NaCu2P (R-3m, #166); DFT-HSE06; volume: 22.8 Å³ per atom
SnRu2S4 (Fd-3m, #227); DFT-PBE; volume: 19.7 Å³ per atom
SrVMnB6 (Imm2, #44), non-spin-polarized; DFT-r2SCAN; volume: 9.6 Å³ per atom
Sr2ZnWO6 (I4/m, #87); DFT-r2SCAN; volume: 12.5 Å³ per atom [observed: Sr2ZnWO6 (Fm-3m): volume 12.59 Å³/atom (diffraction)]
Be4C (I4/mmm, #139), non-spin-polarized; DFT-r2SCAN; volume: 7.4 Å³ per atom
AgBiS2 (P-3m1); r²SCAN+D4; volume: 22.4 Å³ per atom
CsMn3O4 (P-62c); r²SCAN+U; volume: 18.2 Å³ per atom
CsAg3S2 (R-3m); DFT-r2SCAN; volume: 34.5 Å³ per atom [observed: CsAg3S2 (C2/m): volume 24.09 Å³/atom (diffraction)]
LaEuAl2O6 (Imm2, #44); DFT-r2SCAN; volume: 10.7 Å³ per atom
K2B12H12 (Ama2, #40), non-spin-polarized; DFT-r2SCAN; volume: 10.7 Å³ per atom [observed: K2B12H12 (Fm-3): volume 11.55 Å³/atom (diffraction)]
C15 HfW2; DFT-r2SCAN; volume: 18.2 Å³ per atom [observed: volume 18.23 Å³/atom (diffraction)]
K2(NH3)H2 (Amm2, #38); DFT-PBE; volume: 17.0 Å³ per atom
NaAgAl2S4 (Pc, #7); r²SCAN+rVV10; volume: 21.9 Å³ per atom
BaAuIn2 (Cmcm, #63); DFT-r2SCAN; volume: 28.7 Å³ per atom
CsFeSiO4 (F-43m, #216); r²SCAN+U; volume: 18.5 Å³ per atom
Na5AuI4 (I4/mmm); DFT-r2SCAN; volume: 32.4 Å³ per atom